marcasite-type RuSb2 by r2SCAN0 => Debye temperature 401 K; vs experimental value: Debye temperature 359 K (single crystal, calorimetric, specific heat)
pyrite-type CoSe2 by HSE => Debye temperature 350 K; vs experimental value: Debye temperature 345 K (calorimetric, low-temperature specific heat)
half-Heusler BiLuPt by r2SCANh => Debye temperature 223 K; vs experimental value: Debye temperature 190 K (cubic half-Heusler, calorimetric, specific heat)
berthierite (FeSb2S4) (space group Pnma) by r2SCAN0 => Debye temperature 242 K; vs experimental value: Debye temperature 247 K (orthorhombic berthierite, ceramic, calorimetric, heat capacity below 6 K)